Simulation summary

At the PBEsol level, B2 ruthenium monoaluminide (Pm-3m) (-2.4% uniaxial strain along [001]) shows a phonon-induced electrical resistivity parallel to the basal plane at room temperature of 6.531 μΩ·cm, a phonon-limited resistivity along the c axis at room temperature of 6.292 μΩ·cm, an electron-phonon mass enhancement parameter λ of 0.358 and an electron mean free path at room temperature of 9.137 nm. Experimentally, unstrained RuAl (Pm-3m) has a resistivity of 14.3 μΩ cm (polycrystal, 300 K, van der Pauw).
According to r²SCAN, CaY2Cu (P4/mmm) has a phonon-induced electrical resistivity parallel to the basal plane at room temperature of 56.05 μΩ·cm, a phonon-limited resistivity along the c axis at room temperature of 40.49 μΩ·cm, an electron-phonon mass enhancement parameter λ of 0.298 and an electron mean free path at room temperature of 4.779 nm.
According to r²SCAN, Nb2Si (I4/mcm) has a phonon-induced electrical resistivity parallel to the basal plane at room temperature of 57.08 μΩ·cm, a phonon-limited resistivity along the c axis at room temperature of 30.74 μΩ·cm, an electron-phonon mass enhancement parameter λ of 0.401 and an electron mean free path at room temperature of 4.465 nm.
According to r²SCAN, BaAuZnGe2 (I4mm) has a phonon-induced electrical resistivity parallel to the basal plane at room temperature of 29.54 μΩ·cm, a phonon-limited resistivity along the c axis at room temperature of 30.06 μΩ·cm, an electron-phonon mass enhancement parameter λ of 0.501 and an electron mean free path at room temperature of 8.135 nm.
According to r²SCAN, YTiIr2 (P4/mmm) has a phonon-induced electrical resistivity parallel to the basal plane at room temperature of 35.52 μΩ·cm, a phonon-limited resistivity along the c axis at room temperature of 33.60 μΩ·cm, an electron-phonon mass enhancement parameter λ of 0.689 and an electron mean free path at room temperature of 5.476 nm.
According to r²SCAN, Ba2PdCu (R3m) has a phonon-induced electrical resistivity parallel to the basal plane at room temperature of 27.68 μΩ·cm, a phonon-limited resistivity along the c axis at room temperature of 35.20 μΩ·cm, an electron-phonon mass enhancement parameter λ of 0.306 and an electron mean free path at room temperature of 7.059 nm.
According to r²SCAN, AuNiSb2 (P-3m1) has a phonon-induced electrical resistivity parallel to the basal plane at room temperature of 11.35 μΩ·cm, a phonon-limited resistivity along the c axis at room temperature of 18.37 μΩ·cm, an electron-phonon mass enhancement parameter λ of 0.383 and an electron mean free path at room temperature of 9.753 nm.
According to PBEsol, ScAgAl (P-6m2) (remark: doubtful) has a phonon-induced electrical resistivity parallel to the basal plane at room temperature of 34.41 μΩ·cm, a phonon-limited resistivity along the c axis at room temperature of 28.04 μΩ·cm and an electron-phonon mass enhancement parameter λ of 0.857.
According to r²SCAN, BaCu2InS4 (I-42m) (remark: doubtful) has a phonon-induced electrical resistivity parallel to the basal plane at room temperature of 121.5 μΩ·cm, a phonon-limited resistivity along the c axis at room temperature of 623.8 μΩ·cm, an electron-phonon mass enhancement parameter λ of 0.644 and an electron mean free path at room temperature of 2.468 nm.
At the PBEsol level, Ti2CN (P-3m1) shows a phonon-induced electrical resistivity parallel to the basal plane at room temperature of 19.01 μΩ·cm, a phonon-limited resistivity along the c axis at room temperature of 33.98 μΩ·cm, an electron-phonon mass enhancement parameter λ of 0.424 and an electron mean free path at room temperature of 7.892 nm.
According to r²SCAN, YRu2GeP (I4mm) has a phonon-induced electrical resistivity parallel to the basal plane at room temperature of 20.81 μΩ·cm, a phonon-limited resistivity along the c axis at room temperature of 9.112 μΩ·cm, an electron-phonon mass enhancement parameter λ of 0.269 and an electron mean free path at room temperature of 10.44 nm.
At the r²SCAN level, B11 TiAg (P4/nmm) shows a phonon-induced electrical resistivity parallel to the basal plane at room temperature of 8.965 μΩ·cm, a phonon-limited resistivity along the c axis at room temperature of 15.60 μΩ·cm, an electron-phonon mass enhancement parameter λ of 0.169 and an electron mean free path at room temperature of 18.82 nm.
At the r²SCAN level, LaIr3Ni2 (P6/mmm) shows a phonon-induced electrical resistivity parallel to the basal plane at room temperature of 23.76 μΩ·cm, a phonon-limited resistivity along the c axis at room temperature of 26.48 μΩ·cm, an electron-phonon mass enhancement parameter λ of 0.479 and an electron mean free path at room temperature of 4.232 nm.
According to r²SCAN, Sc3AlN (P6_3/mmc) has a phonon-induced electrical resistivity parallel to the basal plane at room temperature of 69.70 μΩ·cm, a phonon-limited resistivity along the c axis at room temperature of 42.54 μΩ·cm, an electron-phonon mass enhancement parameter λ of 0.268 and an electron mean free path at room temperature of 4.036 nm. Experimentally, Sc3AlN (Pm-3m) has a resistivity of 41.2 μΩ cm (single crystal, film, 295 K).
According to r²SCAN, AlB2-type tantalum diboride has a phonon-induced electrical resistivity parallel to the basal plane at room temperature of 12.11 μΩ·cm, a phonon-limited resistivity along the c axis at room temperature of 11.94 μΩ·cm, an electron-phonon mass enhancement parameter λ of 1.133 and an electron mean free path at room temperature of 5.500 nm. In experiments on TaB2 (P6/mmm), the resistivity is 33 μΩ cm (AlB2 type) and the resistivity is 14 μΩ cm (298 K, probably sintered sample).
According to PBEsol, LaCuSi (P-6m2) has a phonon-induced electrical resistivity parallel to the basal plane at room temperature of 39.94 μΩ·cm, a phonon-limited resistivity along the c axis at room temperature of 112.3 μΩ·cm, an electron-phonon mass enhancement parameter λ of 0.408 and an electron mean free path at room temperature of 5.571 nm.
At the r²SCAN level, NbNiGe (I4/mmm) shows a phonon-induced electrical resistivity parallel to the basal plane at room temperature of 52.38 μΩ·cm, a phonon-limited resistivity along the c axis at room temperature of 26.64 μΩ·cm, an electron-phonon mass enhancement parameter λ of 0.278 and an electron mean free path at room temperature of 4.271 nm.
At the r²SCAN level, Mg2Y3In (P-3m1) shows a phonon-induced electrical resistivity parallel to the basal plane at room temperature of 44.54 μΩ·cm, a phonon-limited resistivity along the c axis at room temperature of 46.89 μΩ·cm, an electron-phonon mass enhancement parameter λ of 0.276 and an electron mean free path at room temperature of 4.989 nm.
According to r²SCAN, MoCoP (P-62m) (remark: doubtful) has a phonon-induced electrical resistivity parallel to the basal plane at room temperature of 70.59 μΩ·cm, a phonon-limited resistivity along the c axis at room temperature of 75.80 μΩ·cm, an electron-phonon mass enhancement parameter λ of 0.327 and an electron mean free path at room temperature of 3.311 nm.
At the r²SCAN level, BaPdSi2 (R-3m) shows a phonon-induced electrical resistivity parallel to the basal plane at room temperature of 27.34 μΩ·cm, a phonon-limited resistivity along the c axis at room temperature of 62.24 μΩ·cm, an electron-phonon mass enhancement parameter λ of 0.432 and an electron mean free path at room temperature of 6.699 nm.
According to r²SCAN, SrAu2MgSn (I-4m2) has a phonon-induced electrical resistivity parallel to the basal plane at room temperature of 25.15 μΩ·cm, a phonon-limited resistivity along the c axis at room temperature of 26.58 μΩ·cm, an electron-phonon mass enhancement parameter λ of 0.495 and an electron mean free path at room temperature of 6.063 nm.
According to r²SCAN, YV2Al4 (I4/mmm) has a phonon-induced electrical resistivity parallel to the basal plane at room temperature of 27.51 μΩ·cm, a phonon-limited resistivity along the c axis at room temperature of 24.31 μΩ·cm, an electron-phonon mass enhancement parameter λ of 0.273 and an electron mean free path at room temperature of 7.112 nm.
At the r²SCAN level, BaZnSnSi2 (I-4m2) shows a phonon-induced electrical resistivity parallel to the basal plane at room temperature of 29.18 μΩ·cm, a phonon-limited resistivity along the c axis at room temperature of 439.6 μΩ·cm, an electron-phonon mass enhancement parameter λ of 0.894 and an electron mean free path at room temperature of 5.053 nm.
According to r²SCAN, HfRhPtMg (I-4m2) has a phonon-induced electrical resistivity parallel to the basal plane at room temperature of 27.89 μΩ·cm, a phonon-limited resistivity along the c axis at room temperature of 4.248 μΩ·cm, an electron-phonon mass enhancement parameter λ of 0.188 and an electron mean free path at room temperature of 15.60 nm.
At the r²SCAN level, HfRhCuSi2 (I-4m2) shows a phonon-induced electrical resistivity parallel to the basal plane at room temperature of 32.29 μΩ·cm, a phonon-limited resistivity along the c axis at room temperature of 25.04 μΩ·cm, an electron-phonon mass enhancement parameter λ of 0.366 and an electron mean free path at room temperature of 6.107 nm.
According to PBEsol, MgRhSi (P-62m) (on the lattice of MgRhGa) has a phonon-induced electrical resistivity parallel to the basal plane at room temperature of 54.42 μΩ·cm, a phonon-limited resistivity along the c axis at room temperature of 36.94 μΩ·cm, an electron-phonon mass enhancement parameter λ of 0.696 and an electron mean free path at room temperature of 4.457 nm.
According to PBEsol, LaZnAs (P3m1) (remark: doubtful) has a phonon-induced electrical resistivity parallel to the basal plane at room temperature of 41.57 μΩ·cm, a phonon-limited resistivity along the c axis at room temperature of 94.33 μΩ·cm, an electron-phonon mass enhancement parameter λ of 0.159 and an electron mean free path at room temperature of 19.22 nm.
At the r²SCAN level, La2AsSe (P4/mmm) shows a phonon-induced electrical resistivity parallel to the basal plane at room temperature of 21.25 μΩ·cm, a phonon-limited resistivity along the c axis at room temperature of 20.36 μΩ·cm, an electron-phonon mass enhancement parameter λ of 0.250 and an electron mean free path at room temperature of 10.03 nm.
At the PBEsol level, Y2Cu2GeSn (P3m1) (remark: doubtful) shows a phonon-induced electrical resistivity parallel to the basal plane at room temperature of 20.04 μΩ·cm, a phonon-limited resistivity along the c axis at room temperature of 66.18 μΩ·cm, an electron-phonon mass enhancement parameter λ of 0.091 and an electron mean free path at room temperature of 24.71 nm.
According to r²SCAN, HfCoGa5 (P4/mmm) has a phonon-induced electrical resistivity parallel to the basal plane at room temperature of 12.65 μΩ·cm, a phonon-limited resistivity along the c axis at room temperature of 37.52 μΩ·cm, an electron-phonon mass enhancement parameter λ of 0.377 and an electron mean free path at room temperature of 8.627 nm.
At the r²SCAN level, TaW2Mo2 (I4/mmm) shows a phonon-induced electrical resistivity parallel to the basal plane at room temperature of 4.495 μΩ·cm, a phonon-limited resistivity along the c axis at room temperature of 5.623 μΩ·cm, an electron-phonon mass enhancement parameter λ of 0.188 and an electron mean free path at room temperature of 26.39 nm.
According to PBEsol, TaCuGe2 (P4/nmm) (remark: doubtful) has a phonon-induced electrical resistivity parallel to the basal plane at room temperature of 50.41 μΩ·cm, a phonon-limited resistivity along the c axis at room temperature of 114.6 μΩ·cm, an electron-phonon mass enhancement parameter λ of 0.242 and an electron mean free path at room temperature of 7.944 nm.